First-principles data

Crystal	Symmetry	System	expt.	Method	Remark	Result
CeS2 (cerium disulfide)	#129	Se incorporated on the S sublattice (8-fold site), substitution level 1/16	-	HSE06	doubtful: the cells may be in different spin or electronic states, so their differences needn't come from the stated change	net magnetic moment of the simulation cell (spin only) 7.731 μB
BP2Ru3Sc3	#189	(10-10) surface plane, 5.6 Å thin film	-	PBEsol	-	work function φ 3.68 eV
CoIr6Ru5	#71	(001) surface plane, 5.7 Å thin film	-	r2SCAN	doubtful	work function φ 5.12 eV
Al2Au4Sr3	#12	(010) surface plane, 4.6 Å thin film	-	r2SCAN	-	mean distance to the closest neighbouring atom 2.704 Å; film thickness (nucleus to nucleus) 3.030 Å; shortest interatomic distance d_min 2.499 Å
HfTi4C5	I4/m	neutral Ti vacancy, 40-atom cell	-	TM	-	N(E) within ~0.4 eV of EF 0.236 states/eV per atom
ordered CrSeCl0.5I0.5	#25	-	-	HSE06	doubtful	effective mass of electrons 0.62 m₀
L10 manganese aluminum	-	Zn incorporated on the Mn sublattice, substitution level 1/16	-	r2SCAN	-	cell length a 2.711 Å; lattice parameter c 3.685 Å; avg. dopant–NN distance (12 neighbors) 2.695 Å; volume change per atom 0.957 %
ordered Li0.5Na0.5PbBr3	#146	-	-	r2SCAN	-	cell volume per atom 31.5 Å^3/atom
In2S3 (diindium trisulfide)	#8	-	In2S3 (R-3c): volume 21.83 Å³/atom (diffraction)	r2SCAN+D3(BJ)	-	cell volume per atom 22.8 Å^3/atom
AgBa3Cu2In3Mg6	#42	-	-	r2SCAN	-	N(E) within ~0.4 eV of EF 0.559 states/eV per atom
ordered In0.6Ga0.4N	#44	neutral N vacancy (site 1 of 3), calculated in a cell of 30 atoms	-	r2SCAN+D4	-	calculated max. energy gap near EF 1.494 eV; calculated energy gap between occupied and unoccupied states 0.000 eV
Cu2Hf	#191	(11-20) surface plane, 12.7 Å thin film	-	r2SCAN+rVV10	-	surface energy 2.44 J m⁻²
BaIrPtS6	#149	-	-	PBEsol	-	N(E) within ~0.4 eV of EF 0.776 states/eV per atom
Al4B3GaN8	#8	-	-	HSE06	-	calculated max. energy gap near EF 5.532 eV; calculated energy gap between occupied and unoccupied states 5.532 eV
Ca6Mg2O	#225	N incorporated on the O sublattice, substitution level 1/4	-	r2SCAN+rVV10	-	substitution energy E_sub 3.04 eV
As3Sc10Se3	#189	neutral Se vacancy, relative to the pure elements, supercell of 32 atoms	-	LDA	doubtful: it includes the strain energy of another functional's geometry	defect formation energy 4.79 eV